Computed values

According to HSE06, neutral silicon on the nitrogen site (Si_N) (site 2 of 4) in ordered Mg0.5Zn0.5SiN2 [P2_1] (simulation box of 32 atoms) has a computed largest energy gap near the Fermi level of 2.210 eV, a computed energy gap between occupied and unoccupied states of 0.983 eV, a net spin magnetic moment per cell of 1 μB and a maximum site-projected spin moment of 0.161 μB.
According to HSE06@PBE, the neutral cadmium self-interstitial (Cd_i) in Cd2HgTe3 [I-4m2] (simulation box of 30 atoms) has a computed largest energy gap near the Fermi level of 1.091 eV and a computed energy gap between occupied and unoccupied states of 1.091 eV.
At the HSE06@PBE level, ordered CdS0.5Se0.5 [P3m1] shows a computed largest energy gap near the Fermi level of 1.692 eV and a computed energy gap between occupied and unoccupied states of 1.692 eV.
At the HSE06@PBE level, neutral tin on the silicon site (Sn_Si) in ordered Sn0.5Ge1.5SiN4 [Imm2] (simulation box of 28 atoms) shows a computed largest energy gap near the Fermi level of 3.355 eV and a computed energy gap between occupied and unoccupied states of 3.355 eV.
At the HSE06 level, germanium on the tin site (Ge_Sn) in Cs2SnI6 (cesium hexaiodostannate) [Fm-3m] (substituted fraction x = 1/4) shows a computed largest energy gap near the Fermi level of 2.388 eV and a computed energy gap between occupied and unoccupied states of 0.835 eV.
At the LDA level, hafnium on the vanadium site (Hf_V) in YVO4 (yttrium orthovanadate) [I4_1/amd] (substituted fraction x = 1/6) shows a computed largest energy gap near the Fermi level of 2.950 eV and a computed energy gap between occupied and unoccupied states of 0.000 eV. In the lab, undoped YVO4 (I41/amd) shows a band gap of 3.5 eV.
At the HSE06 level, neutral gallium on the indium site (Ga_In) (site 1 of 4) in ordered In0.8Ga0.2As0.8Sb0.2 [Cm] (simulation box of 30 atoms) shows a computed largest energy gap near the Fermi level of 0.319 eV and a computed energy gap between occupied and unoccupied states of 0.319 eV.
At the HSE06@PBE level, Sn substituting for Cd in MgCdZn2O4 [Amm2] (1 in 4) shows a computed largest energy gap near the Fermi level of 2.072 eV and a computed energy gap between occupied and unoccupied states of 2.072 eV.
According to PBEsol, ordered Cd0.25Hg0.25Zn0.5S [R3m] has a computed largest energy gap near the Fermi level of 0.667 eV and a computed energy gap between occupied and unoccupied states of 0.667 eV.
At the HSE06@PBE level, Cd5ZnS6 [P3m1] shows a computed largest energy gap near the Fermi level of 2.121 eV and a computed energy gap between occupied and unoccupied states of 2.121 eV.
At the HSE03 level, SiO2 (silica) [P6_322] shows a computed largest energy gap near the Fermi level of 6.932 eV and a computed energy gap between occupied and unoccupied states of 6.932 eV. Experiment gives SiO2 (amorphous, fused silica) a band gap of 8.9 eV.
According to HSE06, a neutral vacancy on the oxygen sublattice (V_O) (site 5 of 8) in ordered Hf0.25Zr0.5Ti0.25O2 [Pm] (simulation box of 24 atoms) has a computed largest energy gap near the Fermi level of 2.621 eV and a computed energy gap between occupied and unoccupied states of 1.464 eV.
At the PBE level, LiYSe2 [R-3m] shows a computed largest energy gap near the Fermi level of 1.544 eV and a computed energy gap between occupied and unoccupied states of 1.544 eV.
According to HSE06, neutral gallium on the copper site (Ga_Cu) in ordered CuGa0.5In0.5O2 [P-3m1] (simulation box of 32 atoms) has a computed largest energy gap near the Fermi level of 1.063 eV and a computed energy gap between occupied and unoccupied states of 1.063 eV.
According to r²SCAN, a neutral O interstitial in ZrTiO4 [Pc] (24-atom cell) has a computed largest energy gap near the Fermi level of 2.948 eV and a computed energy gap between occupied and unoccupied states of 2.948 eV. In the lab, undoped ZrTiO4 (alloy, Pbcn) shows a band gap of 3.65 eV (diffuse reflectance at room temperature).
According to r²SCAN, Bi substituting for Si (site 2 of 2) in GeSi5N8 [I-4] (1 in 10) has a computed largest energy gap near the Fermi level of 1.638 eV and a computed energy gap between occupied and unoccupied states of 0.225 eV.
According to PBEsol, CdIn2Se4 (cadmium indium selenide) [Aem2] has a computed largest energy gap near the Fermi level of 0.652 eV and a computed energy gap between occupied and unoccupied states of 0.652 eV. Experiment gives CdIn2Se4 (phase not stated) a band gap of 1.55 eV (298 K).
At the HSE06 level, indium on the tin site (In_Sn) in ordered Sn0.5Ge0.5Se2 [I-4] (+1.5% biaxial strain in the (001) plane, 1/5 doping) shows a computed largest energy gap near the Fermi level of 1.972 eV, a computed energy gap between occupied and unoccupied states of 0.213 eV, a net spin magnetic moment per cell of 1 μB and a maximum site-projected spin moment of 0.082 μB.
According to PBEsol, a neutral O vacancy (site 1 of 4) in Y2TaNbO8 [C2] (24-atom cell) has a computed largest energy gap near the Fermi level of 2.460 eV and a computed energy gap between occupied and unoccupied states of 0.890 eV.
According to PBEsol, P substituting for O (site 4 of 4) in MgTa2O6 [Pmn21] (1 in 24) has a computed largest energy gap near the Fermi level of 1.436 eV and a computed energy gap between occupied and unoccupied states of 0.311 eV. Measurements on MgTa2O6 (P42/mnm) find an optical gap of 4.28 eV (at an unstated temperature, from the absorption edge in transmission, on a single crystal).
At the PBE0 level, neutral aluminum on the lanthanum site (Al_La) in LaYAl2O6 [R32] (simulation box of 40 atoms) shows a computed largest energy gap near the Fermi level of 6.589 eV and a computed energy gap between occupied and unoccupied states of 6.589 eV.
At the HSE06 level, LiIO3 (lithium iodate) [P6_3] shows a computed largest energy gap near the Fermi level of 5.004 eV and a computed energy gap between occupied and unoccupied states of 5.004 eV. As measured, LiIO3 (P63) has a band gap of 4.37 eV (298 K).
At the SCAN level, InGaAlAs3 [Imm2] shows a computed largest energy gap near the Fermi level of 0.542 eV and a computed energy gap between occupied and unoccupied states of 0.542 eV.
According to r²SCAN, indium on the gallium site (In_Ga) in GaP (gallium phosphide) (substituted fraction x = 1/16) has a computed largest energy gap near the Fermi level of 1.911 eV and a computed energy gap between occupied and unoccupied states of 1.911 eV. Experimentally, undoped GaP (zincblende, F-43m) has a band gap of 2.25 eV (300 K).
According to B3LYP, ordered In0.25Ga0.75Se0.75S0.25 [P3m1] (+2% biaxial strain in the (0001) plane, indexed on the ordered cell) has a computed largest energy gap near the Fermi level of 1.387 eV and a computed energy gap between occupied and unoccupied states of 1.387 eV.
At the r2SCAN+rVV10 level, a neutral Te vacancy (next to 3 Sb) in ScGe2SbTe5 [P3m1] (36-atom cell) shows a computed largest energy gap near the Fermi level of 0.216 eV and a computed energy gap between occupied and unoccupied states of 0.000 eV.
According to LDA, Pb5CdTe6 [P-1] (remark: doubtful) has a computed largest energy gap near the Fermi level of 0.560 eV and a computed energy gap between occupied and unoccupied states of 0.560 eV.
At the r²SCAN level, phosphorus on the sulfur site (P_S) (site 1 of 3) in ordered Cd0.8Zn0.2S0.6Se0.4 [Cm] (substituted fraction x = 1/9) (remark: doubtful: the moment doesn't fit the electron count, so bands are partly filled on this k-mesh) shows a computed largest energy gap near the Fermi level of 1.009 eV and a computed energy gap between occupied and unoccupied states of 0.000 eV.
At the PBE0+D4 level, phosphorus on the sulfur site (P_S) in ordered In0.5Ga0.5S0.25Se0.75 [P3m1] (substituted fraction x = 1/4) shows a computed largest energy gap near the Fermi level of 0.829 eV and a computed energy gap between occupied and unoccupied states of 0.000 eV.
According to LDA, the neutral nitrogen self-interstitial (N_i) in Zr3Si3N8 [R3] (simulation box of 28 atoms) has a computed largest energy gap near the Fermi level of 2.438 eV and a computed energy gap between occupied and unoccupied states of 0.000 eV.
At the HSE06@PBE level, neutral indium on the gallium site (In_Ga) in ordered In0.5Ga0.5AlO3 [R3] (simulation box of 40 atoms) shows a computed largest energy gap near the Fermi level of 4.730 eV and a computed energy gap between occupied and unoccupied states of 4.730 eV.
At the HSE06 level, a neutral interstitial hydrogen atom (H_i) in ordered Hf0.5Zr0.25Ti0.25O2 [I-4] (simulation box of 24 atoms) (remark: doubtful) shows a computed largest energy gap near the Fermi level of 3.558 eV, a net spin magnetic moment per cell of 1 μB and a maximum site-projected spin moment of 0.889 μB.